Computed values

Crystal	Symmetry	Case	experiment	Functional	Remark	Result
hexagonal NaNbO2	P6_3/mmc, no. 194	temperature: 300, bands: hse06, carriers: holes, doping: 19	-	r2SCAN's bands fitted to HSE06's (with spin-orbit coupling)	-	HSE06 band gap of the underlying bands, including spin–orbit coupling 2.26 eV
Ta6AuGa	Pm-3	-	-	PBEsol	-	magnetization M 0.00 μB/atom
cubic ScRu3C	Pm-3m, no. 221	-	-	r2SCAN+rVV10	-	formation enthalpy -0.30 eV/atom
rhombohedral SrPtBr6	R-3m, no. 166	-	-	HSE06	-	theoretical band gap 1.90 eV
orthorhombic KMgPO4	Pna2_1, no. 33	-	-	r2SCAN+rVV10	-	cell volume per atom 14.1 Å^3/atom
RaBaN2H2	P21/m	-	-	r²SCAN	-	density ρ 5.83 g/cm^3; E_compound − E_competing phases 7 meV/atom; atomisation energy per atom 3.62 eV/atom
orthorhombic LiDyTi2O6	Pmc2_1, no. 26	-	-	r²SCAN	without LO-TO splitting	maximum zone-center phonon frequency (no LO-TO splitting) 814 cm⁻¹
rhombohedral ordered Cs0.5Na0.5N3	R-3m, no. 166	-	-	HSE06	-	theoretical Eg^dir 5.05 eV
cubic Na2MoO4	-	-	optical gap 4.57 eV (absorption edge from [F(R)hv]^2 plot, UV-Vis diffuse reflectance)	HSE06	-	theoretical band gap 5.99 eV
orthorhombic CaI2·H2O	Imm2, no. 44	-	-	r2SCAN+rVV10	-	density ρ 4.01 g/cm^3; E_compound − E_competing phases 29 meV/atom; atomisation energy per atom 3.56 eV/atom
LaAgH2	Cmcm	-	-	r²SCAN	-	formation enthalpy -0.44 eV/atom
Sc3B4	R-3m	-	-	LDA	-	cell volume per atom 11.6 Å^3/atom
CaB2C6	P6/mmm	-	-	r2SCAN+rVV10	-	width of the transparency window above the lowest plasmon 0.00 eV; energy width of the hyperbolic regime 1.03 eV; C*ab 5; CIE 1976 lightness (L*) 76; color coordinate a* -1; b* -5
hexagonal AcGa2	P6/mmm, no. 191	-	-	r²SCAN	-	formation enthalpy -0.76 eV/atom
RbEuS4	P4/nbm	-	-	r2SCAN+rVV10	-	cell volume per atom 25.0 Å^3/atom
NaAuO2	Pmna	-	-	HSE06	-	magnetization M 0.00 μB/atom
rhombohedral Ac2Al2I	R-3m, no. 166	-	-	r²SCAN	-	r2SCAN square-wire resistivity ρ (w = 8 nm, T = 300 K) 42.5 μΩ·cm
orthorhombic Nb8Pd	Fmmm, no. 69	wavelength: 633, thickness: 10	-	r2SCAN+rVV10	-	minimum plasma energy over polarizations 4.34 eV; reflectance R at λ = 633 nm 62 %; −ε′/ε″ (633 nm) 0.33; CIE 1976 lightness (L*) 81; color coordinate a* 1; b* 3
CaIBr	Pnma	-	-	r2SCAN+rVV10	-	magnetization M 0.00 μB/atom
tetragonal InVO4	I4_1/amd, no. 141	-	-	r²SCAN	-	ε∞ 4.44; min. optical phonon freq. 47 cm⁻¹; top of the phonon spectrum at Γ with the LO–TO correction applied 954 cm⁻¹; width of the negative-permittivity region between 770 and 1250 cm⁻¹ 156 cm⁻¹
trigonal HfTaB2P	P3m1, no. 156	-	-	r²SCAN	-	density ρ 11.22 g/cm^3; E_compound − E_competing phases 56 meV/atom; atomisation energy per atom 7.01 eV/atom; density of states at the Fermi level 0.13 per eV per atom
monoclinic Ca7Hg5O6Br12	P2_1/m, no. 11	-	-	r2SCAN+rVV10	-	magnetization M 0.00 μB/atom
antiperovskite La3SnN	-	-	-	r²SCAN	-	cell volume per atom 26.7 Å^3/atom
orthorhombic Mg2Hg	Pnma, no. 62	-	-	r2SCAN, from the optical spectrum	-	intraband plasma energy ħω_p 6.40 eV
KI2O5F	P21	-	-	r2SCAN+rVV10	-	formation enthalpy -0.92 eV/atom
orthorhombic KAuTe	Pmma, no. 51	-	KAuTe (P63/mmc): volume 30.36 Å³/atom (diffraction)	BEEF-vdW	-	cell volume per atom 39.2 Å^3/atom
antifluorite Na2Te	-	-	formation enthalpy -349.4 kJ/mol (298 K)	r2SCAN+rVV10	-	formation enthalpy -1.10 eV/atom
trigonal LiB2C2	P-3m1, no. 164	-	-	r2SCAN+rVV10	-	cell volume per atom 8.3 Å^3/atom
BaAu	Cmcm	-	-	PBEsol	-	resistivity of a square wire of width 8 nm at 300 K 25.1 μΩ·cm
Hf3Zr3ReBi2	P-62m	-	-	PBEsol with the coupling to phonons	-	linear specific heat coefficient 77.17 mJ/(mol K²)
tetragonal La2CuFeO6	I4/m, no. 87	-	-	r2SCAN+U	-	formation enthalpy -2.60 eV/atom
hexagonal NaYO2	P6_3/mmc, no. 194	-	-	r²SCAN	-	density ρ 4.26 g/cm^3; E_compound − E_competing phases 37 meV/atom; atomisation energy per atom 5.74 eV/atom